1. Ba2SnPbO6 in Fm-3m, #225, (001) in-plane biaxial strain of +2%, no out-of-plane cell relaxation: PET-MAD-S 1.6+D3(BJ) (machine-learned potential) lowest Γ-point phonon frequency excluding acoustic modes (imaginary reported as negative) -100.9 1/cm
2. ordered Ge1.5Si1.5N4 in R3, #146, (10-10) plane strained biaxially by -1%: GGA-PBEsol electron effective mass 0.38 m₀
3. ordered Sn0.5Ge0.5O in Cmc21, #36, 1 GPa: rev-vdW-DF2 V/N 16 Å³ per atom
4. TaW2N3 in P-6m2, #187: r²SCAN D(E) averaged from about 0.4 eV below to about 0.4 eV above EF 0.372 states/eV per atom
5. PtNi3Ge4 in Pm: r²SCAN D(E) averaged from about 0.2 eV below to about 0.2 eV above EF 0.285 states/eV per atom
6. NaTl-type LiCd in Fd-3m: r²SCAN V/N 19 Å³ per atom
7. GaAlPSb in Pmm2, #25: GGA-PBEsol (remark: without LO-TO splitting) highest phonon wavenumber at q = 0 (without LO–TO splitting) 396 1/cm
8. ZrSnSe2Te2, sheet: GGA-PBE (remark: doubtful) workfunction 5.2 eV
9. PbTi2SnO6 in R32, #155: SevenNet-l3i5 (machine-learned potential) V/N 12 Å³ per atom
10. InGaAlP3 in P3m1, #156: GFN1-xTB (tight binding) B0 71 GPa
11. 1T-hafnium(IV) sulfide in P-3m1, #164, [1-100], [0001] shear strain component = +3.38%: LAK (remark: doubtful) electron effective mass 0.60 m₀
12. CoCu2 in P-3m1, #164: GGA-PBE net magnetization 0.5 Bohr magnetons per atom
13. La2Y2Lu2O9 in P3m1, #156, +2.4% uniaxial deformation along [0001]: r²SCAN lattice parameter along the a axis 3.704 Å, c-axis lattice parameter 18.14 Å, density 7.317 g/cm^3, mean distance to the closest neighbouring atom 2.303 Å, d_min(La–first shell) 2.268 Å, longest La bond length in the first coordination shell 2.718 Å
14. ordered Ga0.5Al0.5N in P-6m2, #187: MACE-MPA-0 (machine-learned potential) lowest Γ-point phonon frequency excluding acoustic modes (imaginary reported as negative) -289.6 1/cm
15. Ga2Al2SbAs3 in Cm, #8: GFN1-xTB (tight binding) V/N 24 Å³ per atom
16. PbSnSbF in Amm2, #38: DFT-LDA D(E) averaged from about 0.2 eV below to about 0.2 eV above EF 0.420 states/eV per atom, mean Fermi speed 6.082 10⁵ m/s
17. GeBi2S2Te2 in R3m, #160, 0.5 GPa: DFT-LDA D(E) averaged from about 0.2 eV below to about 0.2 eV above EF 0.141 states/eV per atom
18. MnCoAs in P4/nmm, #129: GGA-PBEsol V/N 13 Å³ per atom
19. Ni2CuSn in Ama2, #40, (001) in-plane biaxial strain of +2.4%, no out-of-plane cell relaxation: GGA-PBEsol D(E) averaged from about 0.2 eV below to about 0.2 eV above EF 0.619 states/eV per atom, strain energy per atom 16.43 meV/atom, half-trace of the in-plane stress tensor (compression negative) 8.094 GPa
20. CdHgZnS3 in P3m1: GW (G0W0 from PBE) calculated minimum direct band gap 0.913 eV
21. Li2SrSnS4 in I-42m, -1.2% uniaxial strain along [100]: CHGNet 0.3.0 (machine-learned potential) V/N 23 Å³ per atom; vs measured: unstrained Li2SrSnS4 (I-42m): volume = 21.94 Å³/atom (296 K, diffraction)
22. LiNa2CuSe2 in P-6m2, #187, (0001) in-plane biaxial strain of +1%, no out-of-plane cell relaxation: PW91 strain energy per atom 1.599 meV/atom, half-trace of the in-plane stress tensor (compression negative) 1.190 GPa
23. BAl5N5P in P3m1, #156: PET-OMAD-S (machine-learned potential) polycrystalline shear modulus in the Voigt-Reuss-Hill approximation 110.5 GPa, Young's modulus (Voigt–Reuss–Hill average) 275.0 GPa, C11 353.1 GPa, C12 114.3 GPa, C13 79.28 GPa, C33 360.0 GPa
24. GaAl3N4 in P3m1, +0.8% uniaxial strain along [0001]: HSE06@PBE calculated minimum direct band gap 4.626 eV; vs measured: Al0.75Ga0.25N (alloy, wurtzite, P63mc): band gap = 5.25 eV (film, 300 K, deep-UV photoluminescence)